Calculated properties

DFT (PBEsol) predicts that tetragonal Ba$_8$Sb$_4$OH$_2$ (I4/mmm) (biaxial ε$_∥$ = -1.2%, (001) plane) has a lattice constant a of 5.114 Å, a lattice constant c of 37.71 Å, a density of 5.401 g/cm³, a mean distance to the nearest neighbour of 2.915 Å, a shortest distance from Sb to its first shell of neighbours of 3.420 Å and a longest distance from Sb to its first shell of neighbours of 4.059 Å. Measurements on unstrained Ba8Sb4OH2 (I4/mmm) find a = 5.153, c = 37.917 Å (X-ray diffraction).

r2SCAN+rVV10 predicts that tetragonal Li$_6$SiWTe$_8$ (P$\bar{4}$2m) has a volume of 33.6 Å³ per atom.